{"compound": "orthorhombic BaGa2Si4", "space_group": "No. 36", "method": "DFT (r2SCAN)", "net magnetic moment [μB/atom]": 0.00}
{"compound": "cubic AsLaSSr", "space_group": "No. 216", "method": "DFT (r2SCAN)", "formation energy [eV/atom]": -2.08}
{"compound": "Ti7O8N3", "space_group": "C2/m", "method": "DFT (r2SCAN)", "net magnetic moment [μB/atom]": 0.00}
{"compound": "orthorhombic CoReTb", "space_group": "No. 63", "system": "(010) facet", "method": "DFT (r2SCAN)", "work function [eV]": 3.03}
{"compound": "monoclinic ErNbO6Sr2", "space_group": "No. 12", "system": "spin-unpolarized", "method": "r2SCAN+rVV10", "bulk modulus [GPa]": 157}
{"compound": "orthorhombic AuRa", "space_group": "No. 63", "method": "DFT (r2SCAN)", "bulk modulus [GPa]": 30}
{"compound": "tetragonal C7Hf4Sc2", "space_group": "No. 139", "method": "isotropic Eliashberg theory in r2SCAN", "superconducting temperature by isotropic Eliashberg theory in r2SCAN [K]": 0.4}
{"compound": "rhombohedral Bi2SeTe", "space_group": "No. 166", "method": "r2SCAN+rVV10", "spin polarisation of the current, negative for the minority spin [%]": 0.00, "root-mean-square Fermi velocity [10⁵ m/s]": 11.39, "lowest plasma frequency of any direction [eV]": 5.93, "resistivity times mean free path [10⁻¹⁶ Ω m²]": 10.5, "resistivity times mean free path, along the best axis [10⁻¹⁶ Ω m²]": 9.0, "resistivity times mean free path, along the worst axis [10⁻¹⁶ Ω m²]": 15.4}
{"compound": "Na2TaH6", "space_group": "P-62m", "method": "DFT (r2SCAN)", "shear modulus [GPa]": 30, "Young's modulus [GPa]": 76}
{"compound": "rhombohedral BMoO3", "space_group": "No. 167", "system": "temperature: 300", "method": "r2SCAN+U", "share of the heat-carrying phonons' scattering that is by four-phonon collisions at 300 K by the Boltzmann equation in r2SCAN+U [%]": 3.2, "free path beyond which half of the heat is carried at 300 K by the Boltzmann equation in r2SCAN+U [nm]": 94.6}
{"compound": "VCoSi", "space_group": "Pnma", "system": "gap: own", "method": "Meep, on r2SCAN", "mask's difference in best focus between two pitches [nm]": 5.9, "contrast of the mask's dense lines [%]": 96.1}
{"compound": "rhombohedral Cl6GeHf", "space_group": "No. 146", "method": "DFT (r2SCAN)", "shear modulus [GPa]": 5, "Young's modulus [GPa]": 12}
{"compound": "CaCl2O2", "space_group": "P-3m1", "method": "r2SCAN+rVV10", "volume [Å³/atom]": 19.0, "observed": "CaCl2O2 (Ccce): volume 10.39 Å³/atom (diffraction)"}
{"compound": "tetragonal Co3Fe4", "space_group": "No. 139", "method": "DFT (r2SCAN)", "density [g/cm³]": 8.27, "energy above competing phases [meV/atom]": 7, "cohesive energy [eV/atom]": 4.89, "states at Fermi level [per eV per atom]": 0.36}
{"compound": "La2CdZnTi2O9", "space_group": "P21/c", "method": "hybrid DFT (HSE06)", "calculated band gap [eV]": 4.36}
{"compound": "tetragonal AlAs2Cs2IZn", "space_group": "No. 119", "method": "DFT (r2SCAN)", "formation energy [eV/atom]": -0.94}